Computed values

triclinic SrCaPdNiAs4 (P1), uniaxial strain ∥ [100]: +1%, transverse dimensions constant by r²SCAN → mean distance to the nearest neighbour 2.617 Å, shortest distance from Ca to its first shell of neighbours 3.128 Å, longest distance from Ca to its first shell of neighbours 3.487 Å
orthorhombic Ag2GeS3 (Cmc2_1), uniaxially strained by -2.4% along [010] by HSE → volume 22.5 Å³/atom; vs lab value: unstrained Ag2GeS3 (Cmc21): volume 22.06 Å³/atom (diffraction)
tetragonal Tl2SCl4Br2 (I4/mmm) by GGA-PBEsol → shear modulus (Hill average) 9.85 GPa, Young's modulus (Hill average) 25.44 GPa, elastic constant C11 35.31 GPa, elastic constant C12 10.15 GPa, elastic constant C13 15.40 GPa
SrAg2Al3 (P6/mmm) by PBEsol+D3(BJ) → energy of formation -0.30 eV/atom
cubic NaBaCdSb (F-43m) by GGA-PBEsol (remark: doubtful) → hole mass (harmonic mean over directions) 0.696 m_e
tetragonal MnCo4Al5 (P4/mmm), same cell size and shape as MnCo4Ga5 by r²SCAN → net moment 0.28 μB/atom
cubic CdSnBi2 (Fm-3m), pressure: 6 GPa by r2SCAN+SOC → density of states within about 0.2 eV of the Fermi level 0.575 states/eV per atom, mean Fermi velocity 7.728 10⁵ m/s
orthorhombic Ca8BiPTe4Br2 (C222) by GGA-PBEsol → volume 29.7 Å³/atom
tetragonal ordered Hg0.4Cd0.6S0.8Se0.2 (I-4m2) by MACE-MPA-0 (machine-learned potential) → elastic constant C44 22.20 GPa, Poisson's ratio (Hill average) 0.362, longitudinal speed of sound in a polycrystal 3.409 km/s, transverse speed of sound in a polycrystal 1.587 km/s, elastic Debye temperature 176.5 K
Co2PtNi (P4/mmm), -0.8% biaxial strain in the (001) plane by PBEsol+DMFT → largest lasting moment of a d shell in the paramagnet 1.180 μB, largest instantaneous moment of a d shell 1.741 μB, mass enhancement of the quasiparticles 2.870
hexagonal Ba3Sb2P (P-62m) by MACE-MPA-0 (machine-learned potential) (remark: without LO-TO splitting) → top optical phonon 305 cm-1
orthorhombic Ru2Co3Rh (Pmm2) by WC → density of states within about 0.2 eV of the Fermi level 1.458 states/eV per atom, spin polarisation near the Fermi level -23.03 %, largest spin moment on one atom 1.619 μB
rhombohedral W2CoAl3 (R-3m), +1.5% (0001) biaxial strain by GGA-PBEsol → computed band gap 0.00 eV
tetragonal Mn4Al (I4/m) by r2SCAN-L (remark: doubtful: it includes the strain energy of another functional's geometry) → energy of formation -0.04 eV/atom
wurtzite SiGe (P63mc) by GFN1-xTB (tight binding) → shear modulus (Hill average) 38.12 GPa, Young's modulus (Hill average) 97.92 GPa, elastic constant C11 133.2 GPa, elastic constant C12 52.18 GPa, elastic constant C13 39.79 GPa, elastic constant C33 150.7 GPa
monoclinic Li4CrFe3O8 (P2/m), -1.6% (001) biaxial strain by CHGNet 0.3.0 (machine-learned potential) → volume 9.2 Å³/atom